Within PET-MAD-S 1.6 (machine-learned potential), Ag₂InF₅ (space group #71) (remark: without LO-TO splitting) is found to have a top optical phonon of 571 cm⁻¹.
Within LDA, BaSrAuP (space group #216) (remark: without LO-TO splitting) is found to have a top optical phonon of 163 cm⁻¹.
ZrSi4C5 (space group I-4) was studied in PET-OMAD-S (machine-learned potential) (remark: without LO-TO splitting), where its top optical phonon equals 776 cm⁻¹.
Within N12, Li₂BaSrP₂ (space group #164) (remark: without LO-TO splitting) is found to have a top optical phonon of 398 cm⁻¹.
CdZn₄S₂Te₃ (space group #160) (-0.8% biaxial strain parallel to (10-10)) was studied in Stillinger-Weber (force field) (remark: without LO-TO splitting), where its top optical phonon equals 420 cm⁻¹.
NaMg₂AlS₄ (space group #121) (-1.2% biaxial strain parallel to (100)) was studied in r2SCAN+D3(BJ) (remark: without LO-TO splitting), where its top optical phonon equals 457 cm⁻¹.
A15 V₃Pb (space group #223) was studied in PET-OMat-S (machine-learned potential) (remark: without LO-TO splitting), where its top optical phonon equals 229 cm⁻¹.
Within rVV10, rock-salt CdS (space group Fm-3m) (+1% biaxial strain in the (110) plane) (remark: without LO-TO splitting) is found to have a top optical phonon of 125 cm⁻¹. In the lab, CdS (F-43m) shows a highest zone-centre phonon of 246 cm⁻¹ (film, 4.1 nm, 100 K, in situ resonant Raman).
LaY₂O₄I (space group #123) (constrained to the LaSb₂O₄I lattice) was studied in MACE-MPA-0 (machine-learned potential) (remark: without LO-TO splitting), where its top optical phonon equals 532 cm⁻¹.
Within PET-OMat-S (machine-learned potential), InGaNAs (space group #26) (remark: without LO-TO splitting) is found to have a top optical phonon of 532 cm⁻¹.
Within PBEsol, VCuSe₂ (space group #186) (remark: without LO-TO splitting) is found to have a top optical phonon of 354 cm⁻¹.
Cu2ZnSnS4 (space group P-42c) was studied in PBEsol (remark: without LO-TO splitting), where its top optical phonon equals 347 cm⁻¹. In the lab, Cu2ZnSnS4 (I-4) shows a highest zone-centre phonon of 352 cm⁻¹ (single crystal, polarised Raman scattering).
Sc₄SiSe₃ (space group #139) was studied in PET-OMAD-S (machine-learned potential) (remark: without LO-TO splitting), where its top optical phonon equals 367 cm⁻¹.
Within PET-OMat-S (machine-learned potential), Cd5SeTe4 (space group R3m) (remark: without LO-TO splitting) is found to have a top optical phonon of 172 cm⁻¹.
HgPbS₂ (space group #115) (external pressure of 2 GPa) was studied in HSE06 (remark: without LO-TO splitting), where its top optical phonon equals 270 cm⁻¹.
Sc₆O (space group #162) (-4.5% axial strain along [0001] at fixed cross-section) was studied in PBEsol (remark: without LO-TO splitting), where its top optical phonon equals 404 cm⁻¹.